crystal & space group & system & method & remark & volume [Å³ per atom] & lab value \\
\hline
orthorhombic Ga$_3$BP$_3$Bi & Amm2, #38 & - & rev-vdW-DF2 & - & 21 & - \\
LaAuAlSi2 & I4mm & - & DFT (r2SCAN) & - & 20 & - \\
monoclinic CdZn$_3$Se$_2$STe & Cm, #8 & - & PET-OMAD-S (machine-learned potential) & - & 24 & - \\
Sn3Pb2Si3 & Amm2 & at 3 GPa & HISS & - & 28 & - \\
Mo3S3Se2Te & Cm & +0.75% biaxial strain in the (001) plane & GFN1-xTB (tight binding) & doubtful: it relaxed to a cell whose proportions differ from the given one's by over 8% & 19 & - \\
AlTe & R3m & at 8 GPa & DFT (LDA) & - & 25 & - \\
alpha-SnS & Pnma, #62 & - & PET-OMAD-S (machine-learned potential) & doubtful: it relaxed to a cell whose proportions differ from the given one's by over 8% & 23 & volume = 24.19 Å³/atom (diffraction) \\
D022 NbAl$_3$ & - & (110) in-plane biaxial strain of -1.6% & r2SCAN+D3(BJ) & - & 15 & - \\